DFT results

At the PET-MAD-S 1.6 (machine-learned potential) level, SbAsV2O8 in P2 shows a volume per atom of 16 Å^3/atom.
According to PET-MAD-S 1.6 (machine-learned potential), MgSc3Cu2 in P4/mmm has a volume per atom of 19 Å^3/atom.
According to DFT (LDA), BaSnO3 in Cmcm has a volume per atom of 14 Å^3/atom. In the lab, BaSnO3 (Pm-3m) shows a volume of 13.87 Å³/atom (diffraction).
According to r²SCAN+rVV10, Al4TiO8 in C2/m has a volume per atom of 10 Å^3/atom.
At the DFT (r2SCAN) level, MgAg2GeSSe3 in Cm shows a volume per atom of 25 Å^3/atom.
At the PET-MAD-S 1.6 (machine-learned potential) level, Cd3ZnSe3Te in Pm shows a volume per atom of 29 Å^3/atom.
At the DFT (r2SCAN) level, Ti2V3C4 in C2/m (at 12 GPa) shows a volume per atom of 10 Å^3/atom.
According to PET-MAD-S 1.6 (machine-learned potential), VRu2Zn in P4/mmm (-0.5% uniaxial strain along [110]) has a volume per atom of 13 Å^3/atom.